Simulation summary

Ba3Ti2S6 in I4/mmm by PBEsol -> unit-cell parameter a 4.719 Å, c 24.25 Å, ρ 4.304 g cm⁻³, mean nearest-neighbor separation 2.556 Å
CuPt-ordered Ga2PAs by r2SCAN -> unit-cell parameter a 3.929 Å, c 19.26 Å, ρ 4.748 g cm⁻³, mean nearest-neighbor separation 2.384 Å, shortest As–neighbor distance in the first coordination shell 2.423 Å, maximum distance from As to its first-shell neighbors 2.451 Å
Sr2BiSbO6 in R-3, pressurized to 2 GPa by r2SCAN -> unit-cell parameter a 5.980 Å, c 14.12 Å, ρ 6.856 g cm⁻³, mean nearest-neighbor separation 2.122 Å
RhPtNiAl3 in P3m1, -3% biaxial strain in the (0001) plane by r2SCAN -> unit-cell parameter a 4.077 Å, c 5.320 Å, ρ 9.492 g cm⁻³, mean nearest-neighbor separation 2.501 Å, shortest Rh–neighbor distance in the first coordination shell 2.506 Å, maximum distance from Rh to its first-shell neighbors 2.962 Å
Zn3S2Te in Imm2 by r2SCAN -> unit-cell parameter a 3.990 Å, lattice parameter b 11.96 Å, c 5.604 Å, ρ 4.817 g cm⁻³, mean nearest-neighbor separation 2.384 Å
wurtzite MgTe, pressurized to 2 GPa by r2SCAN -> unit-cell parameter a 4.500 Å, c 7.334 Å, ρ 3.922 g cm⁻³, mean nearest-neighbor separation 2.753 Å, shortest Te–neighbor distance in the first coordination shell 2.753 Å, maximum distance from Te to its first-shell neighbors 2.758 Å; vs expt.: MgTe (wurtzite, P63mc) at ambient pressure: a = 4.54, c = 7.39 Å (298 K), density 3.85 g/cm³
Zr3Mo in Immm by r2SCAN -> unit-cell parameter a 3.421 Å, lattice parameter b 4.952 Å, c 9.955 Å, ρ 7.278 g cm⁻³, mean nearest-neighbor separation 2.821 Å
In5Ga2Sb7 in I-4m2 by r2SCAN -> unit-cell parameter a 4.548 Å, c 45.15 Å, ρ 5.569 g cm⁻³, mean nearest-neighbor separation 2.771 Å
CuCrO2 in Cmcm, at 3 GPa by PBEsol -> unit-cell parameter a 2.934 Å, lattice parameter b 4.854 Å, c 11.51 Å, ρ 5.981 g cm⁻³, mean nearest-neighbor separation 1.861 Å, shortest O–neighbor distance in the first coordination shell 1.829 Å
RbK2LaBr6 in R3 by r2SCAN -> unit-cell parameter a 8.217 Å, c 21.43 Å, ρ 3.109 g cm⁻³, mean nearest-neighbor separation 3.062 Å, shortest Rb–neighbor distance in the first coordination shell 3.360 Å, maximum distance from Rb to its first-shell neighbors 3.499 Å
Sc6NiRu2Ir3 in C2/m, +1% uniaxial strain parallel to [010] by r2SCAN -> unit-cell parameter a 8.993 Å, lattice parameter b 6.482 Å, c 7.114 Å, ρ 9.355 g cm⁻³, mean nearest-neighbor separation 2.764 Å, shortest Ir–neighbor distance in the first coordination shell 2.764 Å
V4C in I41/amd by r2SCAN -> unit-cell parameter a 6.557 Å, c 5.484 Å, ρ 6.079 g cm⁻³, mean nearest-neighbor separation 2.032 Å
CsMg4P2As in P4/mmm by r2SCAN -> unit-cell parameter a 4.412 Å, c 10.67 Å, ρ 2.935 g cm⁻³, mean nearest-neighbor separation 2.736 Å
B19 WIr, (001) plane strained biaxially by +0.8% by r2SCAN -> unit-cell parameter a 4.493 Å, lattice parameter b 2.788 Å, c 4.802 Å, ρ 20.76 g cm⁻³, mean nearest-neighbor separation 2.738 Å, shortest W–neighbor distance in the first coordination shell 2.738 Å; vs expt.: WIr (Pmma): a = 4.452, b = 2.76, c = 4.811 Å (diffraction, on the paper's own axes)
LiSn2Cl5 in P1 by PBEsol -> unit-cell parameter a 5.562 Å, lattice parameter b 6.521 Å, c 6.797 Å, ρ 3.251 g cm⁻³, mean nearest-neighbor separation 2.546 Å
Cs2SiF6 in Fm-3m by HSE06 -> unit-cell parameter a 8.991 Å, ρ 3.727 g cm⁻³, mean nearest-neighbor separation 2.040 Å; vs expt.: a = 8.89 Å (K2PtCl6 type (J1_1))